Calculated properties

When NaLiZrSe3 (space group #12) is calculated with r2SCAN meta-GGA, the static dielectric constant ε_0 is 29.4. When Ti3Cd2 (space group #166) (in the unit cell of Ti3Al2) is calculated with r2SCAN meta-GGA, the min. optical phonon freq. at Γ (imag. as negative) is 132.3 1/cm. We ran r2SCAN-L on Ca3Ni2O5 (space group Immm) and found that its DOS within ~0.2 eV of E_F is 0.327 states/eV per atom, its spin polarization near E_F is -32.56 % and its largest local magnetic moment (spin contribution) is 0.116 μ_B. When Rb2CdF4 (space group I4/mmm) is calculated with DFT (PBEsol), the directionally averaged hole effective mass (harmonic mean) is 0.989 m0, the polycrystalline shear modulus in the Voigt-Reuss-Hill approximation is 16.56 GPa, the E_VRH is 43.79 GPa, the elastic modulus C11 is 78.31 GPa and the elastic modulus C12 is 17.66 GPa. We ran HSE06 hybrid DFT on Pb3Sn2SeTe4 (space group I4mm) (+2.4% uniaxial strain along [100]) and found that its volume per atom is 33.2 Å^3/atom. When HfAg2Zn (space group #225) is calculated with DFT-LDA, the E_form is -0.11 eV atom⁻¹. When AgSbF6 (space group #148) (at 12 GPa) is calculated with PBEsol+D3(BJ), the volume per atom is 11.7 Å^3/atom. Measurements on AgSbF6 (Ia-3) at ambient pressure find a volume of 14.93 Å³/atom (diffraction). When Pd2CuSn4 (space group #166) (+1.8% shear deformation between [0001] and [1-100]) is calculated with AM05, the DOS within ~0.2 eV of E_F is 0.373 states/eV per atom. We ran PET-OMat-S (machine-learned potential) on Pr2Ag2ZnHgGa4 (space group #21) and found that its polycrystalline shear modulus in the Voigt-Reuss-Hill approximation is 32.40 GPa, its E_VRH is 84.53 GPa, its Poisson's ratio from the Hill-averaged bulk and shear moduli is 0.304, its longitudinal acoustic velocity (polycrystalline average) is 3.744 km s⁻¹, its transverse elastic wave velocity in the polycrystal is 1.985 km s⁻¹ and its elastic Debye temperature θ_D is 239.2 K. We ran HSE06 hybrid DFT on Hf2VW (space group #225) and found that its DOS within ~0.2 eV of E_F is 0.973 states/eV per atom, its spin polarization near E_F is 40.89 % and its largest local magnetic moment (spin contribution) is 2.647 μ_B. We ran DFT-LDA on Pt3Pd (space group #65) (in the unit cell of Pt3Cu) and found that its DOS within ~0.2 eV of E_F is 1.661 states/eV per atom and its average v_F is 3.609 10⁵ m/s. We ran HSE06 hybrid DFT on Eu6STe5 (space group #12) (remark: doubtful) and found that its computed E_gap is 0.34 eV. We ran r2SCAN meta-GGA on BeZn4Se3Te2 (space group #44) (under uniaxial strain of -1.5% in the [010] direction, other dimensions fixed) and found that its ⟨d_NN⟩ is 2.454 Å, its shortest Zn nearest-neighbour distance is 2.448 Å and its longest Zn–neighbour distance in the first coordination sphere is 2.596 Å. When GeSb4Se7 (space group #164) (+1.5% shear deformation between [1-100] and [0001]) is calculated with rVV10 (remark: without LO-TO splitting), the maximum zone-center phonon frequency (no LO-TO splitting) is 194 1/cm. When FeCu5Pt2 (space group #139) is calculated with DFT (PBEsol) (remark: not the ground state), the bulk modulus B is 200 GPa. We ran DFT (PBEsol) on HfS2 (space group I4/m) and found that its min. optical phonon freq. at Γ (imag. as negative) is 48.35 1/cm, its Tr(κ_L)/3 at 300 K is 3.591 W/mK, its c-axis κ_lat at 300 K is 6.447 W/mK and its average κ_L at 300 K (isotopically pure) is 3.603 W/mK.